Simulation summary

r2SCAN+rVV10 predicts that SeTeZr(100) (C2/m) has a surface energy of 0.25 J/m². Experimentally, BiO3Sc (C2) has a volume of 13.73 Å³/atom (diffraction). DFT-r2SCAN gives BiO3Sc (R-3) a volume of 16.2 Å³ per atom. DFT-PBEsol gives Ti/ZnS(3 ML)/GaP(110) a log10 of the density of mid-gap states of 13.10 per eV and cm² and a work of separation of 1.18 J/m². DFT-r2SCAN gives Na2O2Zn (Ibam) a volume of 13.1 Å³ per atom.